Simulation summary

LAK run on FeAl2 (Fddd), neutral Al vacancy, 48-atom cell (remark: doubtful: the moment doesn't fit the electron count, so bands are partly filled on this k-mesh) finished: calculated highest occupied to lowest unoccupied eigenvalue gap = 0.000 eV
OFR2 run on Fe7Co5Ni2 (P4/mmm, tetragonal), Al(Co) (site 2 of 3), 20% Al-doped finished: N(E) within ~0.4 eV of EF = 0.908 states/eV per atom, spin polarisation in the vicinity of the Fermi level = -65.05 %, total spin magnetic moment of the cell = 27.08 μB, largest atomic spin magnetic moment = 2.920 μB
r²SCAN run on Cd2SeTe (P3m1, trigonal), neutral H(i), 36-atom supercell, elemental reference states finished: formation energy E_f = 1.92 eV
GGA-PBEsol run on ScSeS (P21), (100) surface, 7.4 Å film (remark: doubtful: the cells may differ in a second way, such as a distortion that only some of them made, so their differences needn't come from the stated change) finished: electron affinity = 3.67 eV
GGA-PBEsol run on Y2Ge2Bi (P4/mbm, tetragonal), neutral Y(Bi), 30 atoms per supercell finished: N(E) within ~0.4 eV of EF = 0.535 states/eV per atom
GGA-PBEsol run on Sc3Zn2Ga (P4/mmm) finished: c33 = 113.1 GPa, c44 = 79.29 GPa, νH = 0.265, longitudinal wave speed cL in a polycrystal = 5.355 km/s, aggregate shear-wave velocity VS = 3.027 km/s, elastic-constant Debye temperature TD = 382.3 K
HSE run on CaB12Sn (Fm-3m, cubic), C(B), 1 in every 48 substituted finished: substitution energy = 1.02 eV
PBEsol+D3(BJ) run on In2S3 (P1), Te substituting for S (site 2 of 3), 1 in 21 finished: calculated largest energy gap near the Fermi level = 0.808 eV, calculated highest occupied to lowest unoccupied eigenvalue gap = 0.808 eV; vs observed: undoped In2S3 (beta, tetragonal, I41/amd): band gap 2.0 eV (single crystal, optical absorption)
r²SCAN+rVV10 run on Hf2CoGe2 (Cmmm, orthorhombic) finished: N(E) within ~0.4 eV of EF = 0.430 states/eV per atom
GGA-PBEsol run on tetragonal perovskite PTO, Ru(Pb), 1 in every 8 substituted finished: total spin magnetic moment of the cell = 2 μB, largest atomic spin magnetic moment = 1.298 μB
PBEsol+SOC run on wurtzite magnesium telluride finished: calculated largest energy gap near the Fermi level = 2.079 eV, calculated highest occupied to lowest unoccupied eigenvalue gap = 2.079 eV; vs observed: band gap 3.49 eV (β, wurtzite, direct)
r²SCAN run on Mn2Fe3Ni7 (F222, orthorhombic), Pt(Ni) (site 3 of 5), 4.76% Pt-doped finished: unit cell dimension a = 4.996 Å, unit cell dimension b = 7.394 Å, c = 15.06 Å, mean dopant–neighbour distance over the 12 closest atoms = 2.585 Å, ΔV_atom/V_atom = 1.415 %